DFT results

- CuAg3 (space group P-6m2, #187): HSE06 K0 94 GPa
- InAlAsSb (space group Pmm2, #25), -3.6% equibiaxial strain in (100): optB86b-vdW calculated band gap Eg 0.38 eV
- MnFe5 (space group F-43m, #216), pressurized to 5 GPa: optB88-vdW calculated band gap Eg 0.00 eV
- lead zirconate (PbZrO3) (space group R-3c, #167): HSE06 (remark: doubtful: two programs disagree under PBEsol) calculated band gap Eg 3.80 eV
- CuYTe2 (space group R3m, #160): LDA (remark: doubtful: the gap is so narrow that the bands may be inverted) CBM effective mass 2.61 m₀
- Al2SbAs (space group P-4m2, #115), 3/3 SL: PET-OMat-S (machine-learned potential) mean atomic volume 26.7 Å^3/atom
- Rh3Cu (space group P4/mmm): PBEsol K0 252 GPa
- ZrNbSi2Sb2 (space group P4mm, #99): r2SCAN+SOC electronic density of states near the Fermi level (within about 0.2 eV) 0.279 states/eV per atom
- La2GaZn2Ge (space group P-6m2): MS1 mean atomic volume 23.3 Å^3/atom
- W2VS5Te (space group Cm, #8): rVV10 enthalpy of formation -0.76 eV per atom
- V4ZnGeC2 (space group P-6m2, #187): r2SCAN electronic density of states near the Fermi level (within about 0.2 eV) 0.570 states/eV per atom
- RhPdAs (space group F-43m): vdW-DF3-opt1 K0 179 GPa
- FePtF6 (space group R-3, #148): r2SCAN electronic density of states near the Fermi level (within about 0.2 eV) 0.292 states/eV per atom, spin polarisation of the electronic states near the Fermi level -100 %, largest atomic spin magnetic moment 3.939 μB
- C54 TiSi2 (space group Fddd), -3.6% biaxial strain in the (001) plane: r2SCAN mean atomic volume 13.1 Å^3/atom; vs lab value: unstrained TiSi2 (Fddd): volume = 14.14 Å³/atom (diffraction)
- Rb2Zn2PAs (space group P-6m2, #187), using the K2Zn2PAs cell parameters: HSE06 calculated smallest direct gap 1.560 eV
- NiCuIn4 (space group I422, #97): PET-OMat-S (machine-learned potential) elastic tensor component C44 12.09 GPa, Poisson's ratio from the Hill-averaged bulk and shear moduli 0.403, longitudinal sound velocity vl (polycrystalline) 3.290 km/s, transverse sound velocity vt of the polycrystalline aggregate 1.329 km/s, Debye characteristic temperature from elastic data 167.0 K
- Ta2Pt2In (space group I4/mmm): PET-OMAD-S (machine-learned potential) min. optical phonon freq. at Γ (imag. as negative) 66.04 cm-1
- Ni2CuAl3 (space group Cmmm, #65): r2SCAN distance from aluminum to the furthest atom in its first coordination sphere 2.915 Å
- TiCuGe (space group P-62m): LAK (remark: doubtful: it includes the strain energy of another functional's geometry) enthalpy of formation -0.35 eV per atom
- CaMg2H6 (space group P4/mmm): PBEsol Debye characteristic temperature from elastic data 587.2 K
- TaAu (space group P4/mmm): r2SCAN electronic density of states near the Fermi level (within about 0.2 eV) 0.609 states/eV per atom, average electron speed at the Fermi level 6.724 10⁵ m/s, direction-averaged Drude plasma frequency 6.858 eV, Drude plasma frequency for light polarized in the basal plane 7.523 eV, Drude ħω_p (c-axis component) 5.283 eV, orientation-averaged ρλ product 7.887 10⁻¹⁶ Ω m²
- GeSi3 (space group Cc, #9): GFN1-xTB (tight binding) electronic density of states near the Fermi level (within about 0.2 eV) 0.107 states/eV per atom
- LiHgI3 (space group C2/m, #12): PET-OMat-S+D3(BJ) (machine-learned potential) mean atomic volume 35.5 Å^3/atom
- CdCo3O4 (space group R3m, #160): LDA (remark: not the ground state) electronic density of states near the Fermi level (within about 0.2 eV) 1.156 states/eV per atom, spin polarisation of the electronic states near the Fermi level -79.03 %, largest atomic spin magnetic moment 2.544 μB
- SrAgF4 (space group I4/mcm, #140): r2SCAN mean atomic volume 15.4 Å^3/atom
- Y2PtSi (space group Amm2, #38): mBEEF mean atomic volume 22.3 Å^3/atom
- TiSTe (space group P-6m2), at 3 GPa: LDA calculated band gap Eg 0.00 eV
- Ti4WZn3 (space group P4/mmm, #123): LDA electronic density of states near the Fermi level (within about 0.2 eV) 0.746 states/eV per atom
- Ba2CaH6 (space group Fm-3m): PBEsol mean atomic volume 16.1 Å^3/atom
- BaPtZnIn (space group R3m, #160), +0.75% [0001] uniaxial strain: PBEsol electronic density of states near the Fermi level (within about 0.2 eV) 0.495 states/eV per atom, average electron speed at the Fermi level 4.795 10⁵ m/s, strain energy 0.156 meV per atom, longitudinal stress in uniaxial tension (+) or compression (−) 0.382 GPa
- WTaMoRu (space group P4mm, #99): PBEsol orientation-averaged ρλ product 12.28 10⁻¹⁶ Ω m², basal-plane ρλ 11.64 10⁻¹⁶ Ω m², ρλ along the c-axis 13.80 10⁻¹⁶ Ω m², Poisson's ratio from the Hill-averaged bulk and shear moduli 0.315, longitudinal sound velocity vl (polycrystalline) 5.426 km/s, transverse sound velocity vt of the polycrystalline aggregate 2.821 km/s
- h-TiAl2: AM05 mean atomic volume 15.6 Å^3/atom; vs lab value: volume = 16.09 Å³/atom (diffraction)